Calculated properties

In2AlGa5P6Sb2 (Pm); DFT (PBEsol); atomic volume 23.5 Å3/atom
TiAl2 (Cmcm, #63); DFT (PBEsol); atomic volume 15.8 Å3/atom; vs lab value: TiAl2 (Cmmm): volume 16.09 Å³/atom (diffraction)
Ni5Ag3 (Fmmm, #69), -1.2% axial strain in the [100] direction; DFT (r2SCAN); atomic volume 13.0 Å3/atom
Mn3Al5 (Cmmm, #65); DFT (PBEsol); atomic volume 13.4 Å3/atom
1T'-TaTe2 (C2/m), at 3 GPa; BEEF-vdW; atomic volume 25.9 Å3/atom; vs lab value: TaTe2 (C2/m) at ambient pressure: volume 26.32 Å³/atom (diffraction)
Cr4TiC5 (R-3m, #166); DFT (r2SCAN); atomic volume 9.1 Å3/atom
Mn3Ni5 (Cmmm, #65), +1% axial strain in the [010] direction; PET-OMat-S (machine-learned potential); atomic volume 11.8 Å3/atom
Cs2RbTl3I6 (C2/m, #12), (001) in-plane biaxial strain of -2.4%; PET-OMat-S (machine-learned potential); atomic volume 50.3 Å3/atom